First-principles data

GGA-PBE run on In2Ga2PSbAs2 (C2, no. 5), uniaxially strained by +1.5% along [010], zero transverse strain finished: energy relative to the unstrained cell = 1.452 meV/atom, uniaxial stress, positive in tension = 1.209 GPa
PET-OMat-S (machine-learned potential) run on CdSn3Te4 (Pm-3m, no. 221) finished: formation energy = -0.29 eV/atom
LDA run on ScOF (R-3m, no. 166) finished: theoretical smallest direct gap = 4.402 eV
MACE-MPA-0+D3(BJ) (machine-learned potential) run on LiCu7O4 (P2/m, no. 10) finished: lowest optical phonon at the zone centre (negative if imaginary) = 51.55 cm⁻¹
PET-OMAD-S (machine-learned potential) run on Al4PSbAs2 (I-4, no. 82), +1.6% equibiaxial strain in (001) finished: volume = 24.0 Å³/atom
PET-OMAD-S (machine-learned potential) run on MgZnO2 (P-6m2), -0.8% uniaxial strain along [0001] finished: volume = 11.2 Å³/atom
GGA-PBEsol run on InAl3 (P-6m2, no. 187) (remark: without LO-TO splitting) finished: highest zone-center phonon = 295 cm-1
GGA-PBEsol run on Sn5Se2Te3 (R-3m, no. 166), [0001] axis strained uniaxially by -1.2% finished: volume = 28.9 Å³/atom
GGA-PBE run on ScAlO3 (Cm, no. 8) finished: electron effective mass = 1.97 m_e
GGA-PBEsol run on cubic perovskite KTaO3 finished: volume = 12.7 Å³/atom [expt.: volume = 12.69 Å³/atom (298 K, diffraction)]
GGA-PBEsol run on WMo2Si6 (C222, no. 21), uniaxially strained by -4.5% along [010], zero transverse strain finished: lowest optical phonon at the zone centre (negative if imaginary) = 175.6 cm⁻¹
GGA-PBE run on CaMgF4 (Cmc2_1, no. 36), at 16 gigapascals (remark: doubtful) finished: hole mass (harmonic mean over directions) = 3.175 m_e
CHGNet 0.3.0 (machine-learned potential) run on Ge3Si5 (Cmm2), at 4 GPa finished: volume = 20.7 Å³/atom
MACE-MPA-0 (machine-learned potential) run on SiMoN2 (R-3m, no. 166) finished: formation energy = -0.36 eV/atom
PBE+D3(BJ) run on Hf3ZrS6Se2 (Pm), +1.5% biaxial strain in the (001) plane finished: volume = 22.9 Å³/atom
GW (G₀W₀@PBE) run on cubic AlAs, +0.5% equibiaxial strain in (001) finished: theoretical smallest direct gap = 2.395 eV [expt.: unstrained AlAs (F-43m): smallest direct gap = 3.02 eV]
r²SCAN+SOC run on InGaAsSb (R3m, no. 160) finished: elastic constant C44 = 27.01 GPa, Poisson's ratio (Hill average) = 0.260, Vickers hardness (empirical estimate) = 4.716 GPa, longitudinal speed of sound in a polycrystal = 4.179 km/s, transverse speed of sound in a polycrystal = 2.379 km/s, elastic Debye temperature = 257.2 K
GGA-PBEsol run on TiTe2, atomically thin sheet finished: mean distance to the nearest neighbour = 2.744 Å, height between the outermost atoms = 3.496 Å, lattice constant a = 3.679 Å, lattice constant b = 6.336 Å, mean distance from the Ti site to its 6 nearest neighbours = 2.746 Å
GGA-PBEsol run on BaScGeH (P-6m2, no. 187) finished: volume = 21.9 Å³/atom
GGA-PBE run on Zn2SeTe (P3m1) finished: electron effective mass = 0.08 m_e
GGA-PBE run on ZrTiO4 (Cmmm, no. 65), -2% equibiaxial strain in (001) finished: longest distance from Ti to its first shell of neighbours = 2.013 Å, strain normal to the (001) plane = 1.422 %
GGA-PBEsol run on TiRuO3 (R3c, no. 161), -1% equibiaxial strain in (0001) finished: energy relative to the unstrained cell = 1.553 meV/atom, mean in-plane stress, positive in tension = -2.407 GPa
GGA-PBEsol run on Pb3S2Se (P-3m1, no. 164) finished: bulk modulus = 58 GPa
r²SCAN run on Ti4CrAlN2 (P-6m2, no. 187), [0001] axis strained uniaxially by +1% finished: theoretical band gap = 0.00 eV
GGA-PBEsol run on AsCl3, sheet finished: electron effective mass = 0.65 m_e
WC run on Y2ScInN4 (R3m, no. 160) finished: hole mass (harmonic mean over directions) = 0.423 m_e
r²SCAN run on LiMnZr2F11 (C2/m, no. 12) finished: largest spin moment on one atom = 4.640 μB
r²SCAN run on V2SSe3 (P3m1) finished: magnetic moment = 0.31 μB/atom
GGA-PBEsol run on Pt2Pd2GeSi3 (Pm) finished: density = 10.47 g/cm³, mean distance to the nearest neighbour = 2.437 Å, lattice constant a = 5.595 Å, lattice constant b = 3.572 Å, lattice constant c = 6.030 Å, β of the conventional cell = 90.04 °
PBE+D3(BJ) run on NaCl-type MgTe, [111] axis strained uniaxially by +1% finished: volume = 25.5 Å³/atom [expt.: unstrained MgTe (P63mc): volume = 33.00 Å³/atom (diffraction)]
PET-MAD-S 1.6 (machine-learned potential) run on W7Mo (P-4m2, no. 115) finished: formation energy = 0.11 eV/atom
PET-OMAD-S (machine-learned potential) run on LaYAl2O6 (I-42m, no. 121) finished: volume = 10.5 Å³/atom